DFT results

* CeNi2SiGe (space group I4mm, No. 107): PBE mean atomic volume 16.2 Å³ per atom
* ordered PbSn0.5Si0.5O3 (space group R-3, No. 148): PBEsol mean atomic volume 11.7 Å³ per atom
* Ag2Nb2N3F3 (space group C2, No. 5): PBEsol mean atomic volume 12.7 Å³ per atom
* ScGaO3 (space group R-3): MACE-MPA-0 (machine-learned potential) mean atomic volume 11.1 Å³ per atom
* ordered AlAs0.25P0.75 (space group P-43m, No. 215): PBE+D3(BJ) mean atomic volume 20.9 Å³ per atom
* Al2InGa3P6 (space group Cm, No. 8): PBEsol mean atomic volume 21.3 Å³ per atom
* BiSbS3 (space group Cm): PET-MAD-S 1.6+D3(BJ) (machine-learned potential) mean atomic volume 25.6 Å³ per atom
* ordered CdAl0.5Ga1.5S4 (space group C2, No. 5): PBEsol mean atomic volume 22.1 Å³ per atom
* WNi (space group P4/mmm): PET-OMat-S (machine-learned potential) mean atomic volume 13.4 Å³ per atom
* Li2SiO3 (dilithium metasilicate) (space group Cmc21, No. 36): r2SCAN mean atomic volume 9.7 Å³ per atom; vs observed: volume = 9.84 Å³/atom (diffraction)
* NbCr3C4 (space group C2/m, No. 12): PBE mean atomic volume 9.4 Å³ per atom
* orthorhombic LaScO3 (space group Pnma): SevenNet-l3i5 (machine-learned potential) mean atomic volume 13.6 Å³ per atom; vs observed: volume = 13.31 Å³/atom (diffraction)
* ZrSeS2 (space group Pm, No. 6): LDA mean atomic volume 21.1 Å³ per atom
* bcc elemental tantalum: PBE mean atomic volume 18.3 Å³ per atom; vs observed: volume = 18.06 Å³/atom (diffraction)
* InAlP2 (space group R3m): r2SCAN mean atomic volume 23.1 Å³ per atom
* alpha-titanium(II) oxide (space group C2/m, No. 12): LDA mean atomic volume 10.2 Å³ per atom; vs observed: volume = 10.80 Å³/atom (diffraction)